1. NbGdO4 (space group C2/c, No. 15), (110) surface, 4.8-Å-thick slab: PBEsol electron affinity 2.98 eV
2. SnZnCu2S4 (space group I-4, No. 82), Ga dopant on a Cu site (Ga_{Cu}) (site 1 of 2), sublattice concentration 1/10: LDA (remark: doubtful: it includes the strain energy of another functional's geometry) substitution energy 0.68 eV
3. Al5NiCo4 (space group P4/mmm, No. 123), (110) surface, 8.0-Å-thick slab: r²SCAN surface energy 2.27 J/m²
4. Pd3Mg2Si (space group R-3m, No. 166): vdW-DF3-opt1 density of states within about 0.4 eV of the Fermi level 0.262 states/eV per atom
5. GaRh2BaAs (space group I4mm, No. 107), Hg dopant on a Ga site (Hg_{Ga}), sublattice concentration 1/5: PBEsol substitution energy 1.11 eV
6. PtPdCu2 (space group Fm-3m), (110) surface, 8.4 Å film: r2SCAN+SOC theoretical band gap 0.00 eV
7. Cs2I3BrF2 (space group I4mm): r2SCAN+rVV10 hole mass (harmonic mean over directions) 1.341 m_e, energy of mixing from CsI2F and CsBr2F in the P4/mmm structure -22.43 meV/atom
8. TiTe2 (space group R-3m), sheet, 2 layers: HSE06+D3(BJ) theoretical band gap 0.00 eV [measured: bulk TiTe2 (P-3m1): band gap = 0 eV (metallic, no gap)]